First-principles data

formula  symmetry  measured  theory  remark  result
Sc6Ir7Al16  Fm-3m  -  r2SCAN meta-GGA  the magnetic order is undecided  site magnetic moment (max.) 0.07 μ_B; J_s 0.02 T; magnitude of the spin polarisation P at the Fermi energy 37 %; energy of the lowest non-ferromagnetic order relative to the ferromagnetic state 2 meV per magnetic atom
MnBaGe  No. 129  ordered moment = 3.7 μB (for Mn, by neutron diffraction)  r2SCAN meta-GGA  -  site magnetic moment (max.) 4.09 μ_B; J_s 0.00 T; magnitude of the spin polarisation P at the Fermi energy 0.0 %; energy of the lowest non-ferromagnetic order relative to the ferromagnetic state -233 meV per magnetic atom
Th2AsN2  No. 164  -  r²SCAN+rVV10  the magnetic order is undecided  site magnetic moment (max.) 0.24 μ_B; J_s 0.00 T; magnitude of the spin polarisation P at the Fermi energy 0.0 %; energy of the lowest non-ferromagnetic order relative to the ferromagnetic state -1 meV per magnetic atom
ZnPt2Ni  No. 123  -  r2SCAN meta-GGA  -  site magnetic moment (max.) 0.90 μ_B; J_s 0.26 T; magnitude of the spin polarisation P at the Fermi energy 38 %; energy of the lowest non-ferromagnetic order relative to the ferromagnetic state 6 meV per magnetic atom
UCuLi2O4  No. 139  -  r²SCAN+U  -  site magnetic moment (max.) 0.86 μ_B; J_s 0.00 T; energy of the lowest non-ferromagnetic order relative to the ferromagnetic state -3 meV per magnetic atom
Mn2Cs3GeCl9  No. 164  -  r²SCAN+rVV10  -  site magnetic moment (max.) 4.40 μ_B; J_s 0.00 T; energy of the lowest non-ferromagnetic order relative to the ferromagnetic state -31 meV per magnetic atom
OsV3Pa2  No. 166  -  r2SCAN meta-GGA  the magnetic order is undecided  site magnetic moment (max.) 0.35 μ_B; J_s 0.00 T; magnitude of the spin polarisation P at the Fermi energy 0.0 %; energy of the lowest non-ferromagnetic order relative to the ferromagnetic state -1 meV per magnetic atom
MgBa2Ge2  No. 127  -  r²SCAN+rVV10  -  site magnetic moment (max.) 0.06 μ_B; J_s 0.03 T; magnitude of the spin polarisation P at the Fermi energy 57 %; energy of the lowest non-ferromagnetic order relative to the ferromagnetic state 26 meV per magnetic atom
LiNbO3-type ScFeO3  No. 161  ordered moment = 3.71 μB (for Fe, roughly, at 5 K)  r²SCAN+U  -  site magnetic moment (max.) 3.91 μ_B; J_s 0.00 T; energy of the lowest non-ferromagnetic order relative to the ferromagnetic state -165 meV per magnetic atom
Fe4LaCaB4  No. 123  -  r²SCAN+rVV10  -  site magnetic moment (max.) 1.10 μ_B; J_s 0.00 T; magnitude of the spin polarisation P at the Fermi energy 0.0 %; energy of the lowest non-ferromagnetic order relative to the ferromagnetic state -6 meV per magnetic atom
Pd2CsAs2  No. 123  -  r2SCAN meta-GGA  the magnetic order is undecided  site magnetic moment (max.) 0.14 μ_B; J_s 0.00 T; magnitude of the spin polarisation P at the Fermi energy 0.0 %; energy of the lowest non-ferromagnetic order relative to the ferromagnetic state -1 meV per magnetic atom
ordered Ba0.75Sr0.25  No. 194  -  r2SCAN meta-GGA  -  site magnetic moment (max.) 0.01 μ_B; J_s 0.00 T
LiMgPdSn-type CoFeMnGe  -  saturation moment per atom = 1.05 μB (polycrystal, 3 K, vibrating sample magnetometry)  r2SCAN meta-GGA  -  site magnetic moment (max.) 2.97 μ_B; J_s 1.03 T; magnitude of the spin polarisation P at the Fermi energy 81 %; energy of the lowest non-ferromagnetic order relative to the ferromagnetic state 16 meV per magnetic atom
MnK2AsCl  No. 129  -  r²SCAN+rVV10  -  site magnetic moment (max.) 4.08 μ_B; J_s 0.00 T; energy of the lowest non-ferromagnetic order relative to the ferromagnetic state -382 meV per magnetic atom
Co2PrCaO6  No. 155  -  r2SCAN meta-GGA  4f moments left out  site magnetic moment (max.) 2.71 μ_B; J_s 0.54 T; energy of the lowest non-ferromagnetic order relative to the ferromagnetic state 21 meV per magnetic atom
Ti2O3  No. 63  -  r²SCAN+rVV10  -  site magnetic moment (max.) 0.42 μ_B; J_s 0.00 T; magnitude of the spin polarisation P at the Fermi energy 0.0 %; energy of the lowest non-ferromagnetic order relative to the ferromagnetic state -7 meV per magnetic atom